compound, space group, case, theory, remark, result, experimental value
fluorite-type NiSi₂, -, -, "r²SCAN, from the Fermi surface", -, ⟨ωp⟩ 5.46 eV, plasma energy 4.6 eV
AgRh3As2Se6, P1, -, r²SCAN+rVV10, -, volume 18.8 Å3/atom, -
rutile (TiO₂), -, -, TASK, -, calculated direct–fundamental bandgap difference (TASK) 0.00 eV, -
Na₂LaSbS₄, "C2, monoclinic", -, a fit to the RPA's screening (on r²SCAN's bands), -, inverse screening length 1.20 Å⁻¹, -
HgGaAlGeAs4, P222, -, r2SCAN meta-GGA, -, shear modulus G 36 GPa; E-modulus 90 GPa, -
Be12BC5, P-3m1, -, DFT (PBEsol), -, bulk modulus B0 195 GPa, -
2H delafossite CuAlO₂, -, "temperature: 300, grain: 1000", r2SCAN meta-GGA, -, "κL,c(300 K) from DFT (r2SCAN) + phonon BTE 81.22 W m⁻¹ K⁻¹", "CuAlO2 (delafossite, R-3m): thermal conductivity 3.5 W/(m K) (298 K, bulk material)"
LiYF₄, "I4/mcm, tetragonal", temperature: 300, "Boltzmann equation in PET-MAD, on a structure that the potential relaxed and DFT didn't", -, "direction-averaged lattice thermal conductivity at 300 K from the phonon BTE with a machine-learning interatomic potential 3.56 W m⁻¹ K⁻¹; maximum directional lattice thermal conductivity κ_lat at T = 300 K (BTE with MLIP force constants) 4.12 W m⁻¹ K⁻¹; lattice thermal conductivity along the least conductive direction at 300 K (BTE, machine-learned potential) 2.45 W m⁻¹ K⁻¹; κL anisotropy (max/min) at 300 K from the phonon BTE with an ML potential 1.69; mean lattice contribution to the thermal conductivity at 300 K with all elements monoisotopic (Boltzmann equation, machine-learnt potential) 3.57 W m⁻¹ K⁻¹; MLIP-predicted mean relative line width of the phonon modes at 300 K from the Peierls-Boltzmann equation 7.10 %", LiYF4 (I41/a): thermal conductivity 6 W/(m K) (single crystal)
ordered Mg₀.₅Cd₀.₅SiAsP, "P1, triclinic", carriers: holes, "PBEsol, with HSE06's band energies", not converged, "μp along the axis of maximum hole mobility, from full matrix elements 490 cm²/(V s)", -
NaVO₃, "R3̄, rhombohedral", -, r²SCAN+rVV10, -, volume 11.2 Å3/atom, NaVO3 (Cc): volume 13.74 Å³/atom (diffraction)
Na₃PO₄, "P4̄3n, cubic", -, r2SCAN meta-GGA, without LO-TO splitting, ω_max(Γ) 1041 cm-1, -
Bi2TeS2, R3m, "temperature: 900, bands: hse06, carriers: holes, doping: 19", "derived from AMSET without the carriers' screening of phonons (r²SCAN's bands fitted to HSE06's, with spin-orbit coupling), and from the phonons' Boltzmann equation (r²SCAN+rVV10)", -, "ZT_max (p-type, T = 900 K, κph scaled from 300 K) 0.9", -
SrNd₃Te₄, "Pm3̄m, cubic", "wavelength: 633, thickness: 10", DFT (PBEsol), -, "yellowness (b*) -18; CIELAB chroma 18; flat-surface solar absorptance 53 %; T_vis (daylight, 10 nm thick film) 76 %; bandwidth of hyperbolic dispersion 0.00 eV; ΔR between polarizations at 633 nm 0 points", -
Sr₂EuMgSi₂O₈, "P3̄, trigonal", -, r2SCAN meta-GGA, -, heat of formation -3.23 eV atom⁻¹, -
ZrTi3, Pmmn, -, r2SCAN meta-GGA, -, shear modulus G 45 GPa; E-modulus 118 GPa, -
Li₂InBi, "Fm3̄m, cubic", -, r²SCAN+rVV10, -, heat of formation -0.39 eV atom⁻¹, -